Simulation summary

| compound | symmetry | case | measured | theory | remark | result |
|---|---|---|---|---|---|---|
| GePt2SiTi2 | No. 115 | biaxially strained by -0.75% in the (001) plane | - | DFT (PBEsol) | doubtful | static εr 23.4 |
| Li2MnSn | No. 225 | - | - | DFT (PBE) | - | K0 40 GPa |
| Al2LaLuO6 | No. 121 | biaxially strained by +1.5% in the (001) plane | - | PW91 | - | calculated energy gap 4.09 eV |
| BiGe2S5V | No. 156 | - | - | HSEsol | - | largest local magnetic moment (spin contribution) 1.854 μB |
| NbTaW2 | No. 6 | - | - | revPBE | - | density of states within about 0.4 eV of the Fermi energy 0.711 states/eV per atom |
| CdZnSSe | P3m1 | at 2 GPa | - | PET-OMAD-S (machine-learned potential) | - | mean atomic volume 22.8 Å³ per atom |
| Al3GaN4 | No. 215 | at p = 12 GPa | - | DFT (PBEsol) | - | mean atomic volume 10.1 Å³ per atom |
| GeTe | No. 194 | - | GeTe (R3m): Debye temperature = 166 K (calorimetric, low-temperature limit) | optB88-vdW | - | Debye temperature ΘD from the average sound velocity 240.3 K |
| OSn | No. 216 | - | OSn (P4/nmm): formation enthalpy = -68.4 kcal/mol (single crystal, 298 K) | MACE-MPA-0 (machine-learned potential) | doubtful: it includes the strain energy of another functional's geometry | E_f -0.91 eV atom⁻¹ |
| N2SiZn | No. 156 | at p = 1.5 GPa | - | PET-OMAD-S (machine-learned potential) | - | mean atomic volume 10.4 Å³ per atom |
| Ca2HfO6Sn | No. 25 | - | - | r2SCAN meta-GGA | - | calculated energy gap 3.95 eV |
| Cd2FN | No. 164 | - | - | DFT (PBE) | - | E_f -0.35 eV atom⁻¹ |
| WSe2 | - | sheet | - | DFT (PBE) | - | mean 2D Young's modulus 115.5 N/m |
| FeSi-type RuSi | No. 198 | biaxially strained by -0.75% in the (001) plane | - | DFT-LDA | - | mean atomic volume 12.7 Å³ per atom |
| VTaC2 | P-6 | at 5 GPa | - | DFT (PBEsol) | - | unit-cell parameter a 4.947 Å; unit-cell parameter c 5.815 Å; density ρ 10.35 g/cc; avg. NN distance rNN 2.047 Å; minimum first-shell distance around V 2.001 Å; longest center-to-vertex distance in the V coordination polyhedron 2.077 Å |
| Ge2SSe | Pmn21 | -0.8% biaxial strain in the (010) plane | unstrained Ge2SSe (alloy, Pnma): band gap = 1.28 eV (optical absorption) | PBE0@PBE | - | calculated energy gap 1.78 eV |
| Li2NbO6Ta | No. 146 | +1.5% [1-100]/[11-20] shear strain | - | DFT (PBEsol) | - | avg. NN distance rNN 1.928 Å; minimum first-shell distance around O 1.892 Å; longest center-to-vertex distance in the O coordination polyhedron 2.294 Å |
| Br6K2Se | No. 225 | -1% uniaxial strain parallel to [111] | unstrained Br6K2Se (Fm-3m): volume = 30.91 Å³/atom (diffraction) | r2SCAN meta-GGA | - | mean atomic volume 31.9 Å³ per atom |
| CNb | No. 187 | - | CNb (Fm-3m): Poisson's ratio = 0.22 (experiment of Brown et al. 1966); CNb (NaCl type, Fm-3m): Debye temperature = 740 K (from elastic constants) | MACE-MPA-0 (machine-learned potential) | - | c44 48.64 GPa; Hill-averaged Poisson ratio 0.389; polycrystalline longitudinal sound velocity 7.771 km/s; polycrystalline shear wave velocity 3.318 km/s; Debye temperature ΘD from the average sound velocity 491.1 K |
| FeMnO6Sr2 | No. 123 | biaxially strained by -0.8% in the (100) plane | - | MACE-MPA-0 (machine-learned potential) | - | strain energy per atom 1.316 meV/atom; mean in-plane normal stress in the tension-positive convention -2.227 GPa |
| MoS4Zr | No. 187 | +1.5% uniaxial strain parallel to [11-20] | - | GFN1-xTB (tight binding) | - | calculated Eg^dir 0.782 eV |
| LiO3Ta | No. 63 | - | LiO3Ta (R3c): band gap = 4.8 eV | WC | - | calculated energy gap 3.53 eV |
| Sr4MgCr3O10 | I-4m2 | - | - | DFT (PBEsol) | - | density ρ 5.069 g/cc; avg. NN distance rNN 2.070 Å; unit-cell parameter a 3.761 Å; unit-cell parameter c 32.00 Å; average distance from the Cr site to its first coordination shell 1.901 Å |
| 1T-S2Sn | - | - | smallest direct gap = 2.88 eV (optical measurement) | r2SCAN+D3(BJ) | - | calculated Eg^dir 2.267 eV |